Calculated properties

## NbB (space group I41/amd)
PET-OMat-S (machine-learned potential) results
volume: 12 Å³ per atom
measured: NbB (Cmcm): volume 11.39 Å³/atom (diffraction)

## ordered Mg<sub>3</sub>Si<sub>1.5</sub>Ge<sub>0.5</sub> (space group Amm2, No. 38)
DFT-PBEsol results
volume: 19 Å³ per atom

## NiCuAl<sub>2</sub> (space group R3m, No. 160)
EAM (force field) results
remark: doubtful: it relaxed to a cell whose proportions differ from the given one's by over 8%
volume: 14 Å³ per atom

## Zr<sub>2</sub>CuGe<sub>4</sub> (space group Cmcm, No. 63)
DFT (r2SCAN) results
volume: 17 Å³ per atom

## Zn<sub>2</sub>GaNO<sub>2</sub> (space group Cmc2<sub>1</sub>, No. 36)
SevenNet-0 (machine-learned potential) results
volume: 12 Å³ per atom

## RhPt<sub>3</sub> (space group R-3m, No. 166)
MACE-MPA-0 (machine-learned potential) results
volume: 15 Å³ per atom

## YAl<sub>3</sub>O<sub>6</sub> (space group C2/c, No. 15)
DFT (r2SCAN) results
volume: 11 Å³ per atom

## Ag<sub>2</sub>GeSbS<sub>4</sub> (space group Pmn2<sub>1</sub>, No. 31)
DFT-PBEsol results
volume: 21 Å³ per atom

## LiAgCu<sub>16</sub> (space group C2/m, No. 12)
DFT-PBEsol results
volume: 12 Å³ per atom

## Na<sub>2</sub>MgCl<sub>2</sub>Br<sub>2</sub> (space group Cmmm, No. 65)
hybrid DFT (HSE06) results
volume: 26 Å³ per atom

## Y<sub>3</sub>LuSc<sub>4</sub>In<sub>4</sub>O<sub>2</sub> (space group Amm2, No. 38)
DFT-PBEsol results
remark: doubtful: it relaxed to a cell whose proportions differ from the given one's by over 8%
volume: 22 Å³ per atom

## LaIrSbO (space group P4/nmm)
r²SCAN+D3(BJ)-ATM results
volume: 20 Å³ per atom

## copper(I) oxide (space group P4<sub>3</sub>2<sub>1</sub>2, No. 96)
DFT (r2SCAN) results
volume: 13 Å³ per atom
measured: Cu2O (Pn-3m): volume 12.97 Å³/atom (diffraction)

## W<sub>2</sub>ReMoSn<sub>2</sub> (space group Cmcm, No. 63)
SevenNet-l3i5 (machine-learned potential) results
volume: 19 Å³ per atom

## rhombohedral Hf1 S6 Sn1 Ti1 (space group R3)
r²SCAN+D3(BJ) results
volume: 22 Å³ per atom

## Cu<sub>2</sub>NiO<sub>3</sub> (space group Pmmn, No. 59)
MACE-MPA-0 (machine-learned potential) results
remark: not the ground state
volume: 10 Å³ per atom